Computed values

When La2BiI2 (No. 164) is calculated with r2SCAN, the average volume per atom is 42 Å³/atom.
When Cs2GdGaSe4 (No. 70) is calculated with r²SCAN+rVV10, the average volume per atom is 54 Å³/atom.
We ran PBE on V5Mo3CrSn (No. 8) and found that its average volume per atom is 15 Å³/atom.
We ran r²SCANh on Sr3UO6 (tristrontium uranate) (No. 14) and found that its average volume per atom is 16 Å³/atom. Measurements on it find a volume of 16.09 Å³/atom (diffraction).
When CuFeF6 (No. 148) is calculated with r2SCAN, the average volume per atom is 11 Å³/atom.
We ran HSE06 on GeO2 (germanium(IV) oxide) (No. 65) and found that its average volume per atom is 10 Å³/atom. Measurements on GeO2 (P42/mnm) find a volume of 9.26 Å³/atom (diffraction).
When Pb2ThO4 (No. 139) is calculated with r2SCAN, the average volume per atom is 18 Å³/atom.
We ran r2SCAN on Cs3YF6 (No. 14) and found that its average volume per atom is 24 Å³/atom. As measured, Cs3YF6 (I4/mmm) has a volume of 23.21 Å³/atom (diffraction).
When Bi2TeI (No. 166) is calculated with r²SCAN+rVV10, the average volume per atom is 38 Å³/atom.
We ran PBE on KCaBi (P4/nmm) and found that its average volume per atom is 42 Å³/atom.
We ran HSE06 on PbF2 (P31m) and found that its average volume per atom is 16 Å³/atom. In experiments on PbF2 (Fm-3m), the volume is 17.46 Å³/atom (diffraction).
We ran r²SCAN+rVV10 on Li7Ag5S6 (No. 1) and found that its average volume per atom is 17 Å³/atom.
We ran PBE on HfOS (hafnium oxysulfide) (No. 160) and found that its average volume per atom is 21 Å³/atom.
When CoIrP (Pnma) is calculated with r2SCAN, the average volume per atom is 13 Å³/atom.
When YZn2 (Imma) is calculated with PBE, the average volume per atom is 20 Å³/atom.
When BaFe4O7 (Pm) is calculated with r²SCAN+U, the average volume per atom is 14 Å³/atom. Experiment gives BaFe4O7 (P63/m) a volume of 13.27 Å³/atom (diffraction).
We ran r²SCAN+rVV10 on FeScBr (No. 129) and found that its average volume per atom is 20 Å³/atom.
When BiScTe3 (No. 160) is calculated with rev-vdW-DF2, the average volume per atom is 32 Å³/atom.
We ran r2SCAN on RaGe (No. 63) and found that its average volume per atom is 36 Å³/atom.
We ran r²SCAN+rVV10 on Sr4O2TeSe (No. 99) and found that its average volume per atom is 26 Å³/atom.
We ran r²SCAN+rVV10 on ZnTa2O6 (P312) and found that its average volume per atom is 11 Å³/atom. In experiments on ZnTa2O6 (Pbcn), the volume is 11.32 Å³/atom (diffraction).
We ran r2SCAN on Ra9Pr4W11O48 (No. 1) and found that its average volume per atom is 17 Å³/atom.
When NiB2S2 (No. 164) is calculated with PBE, the average volume per atom is 12 Å³/atom.
When Sc3CoC4 (No. 71) is calculated with PBE, the average volume per atom is 11 Å³/atom. When it is measured, the volume is 11.11 Å³/atom (293 K, diffraction).
We ran r²SCAN+rVV10 on Cs2CuInBr6 (No. 225) and found that its average volume per atom is 31 Å³/atom.
When Li3BiCuO5 (No. 2) is calculated with r2SCAN, the average volume per atom is 10 Å³/atom.
When rutile hafnium(IV) oxide is calculated with r2SCAN, the average volume per atom is 13 Å³/atom. Experiment gives HfO2 (P21/c) a volume of 11.53 Å³/atom (diffraction).
When Li2ZrF6 (C2/c) is calculated with r2SCAN, the average volume per atom is 10 Å³/atom. As measured, Li2ZrF6 (P-31m) has a volume of 11.12 Å³/atom (diffraction).
When Mn2V3O8 (R-3) is calculated with r2SCAN, the average volume per atom is 11 Å³/atom.
When NdAgAs2 (No. 62) is calculated with r2SCAN, the average volume per atom is 22 Å³/atom. When NdAgAs2 (Pmmn) is measured, the volume is 21.34 Å³/atom (diffraction).
We ran r2SCAN on Ti6PtAlN2 (No. 225) and found that its average volume per atom is 14 Å³/atom.
When Cs3NiO2(SeO3) (No. 2) is calculated with r²SCAN+U, the average volume per atom is 25 Å³/atom.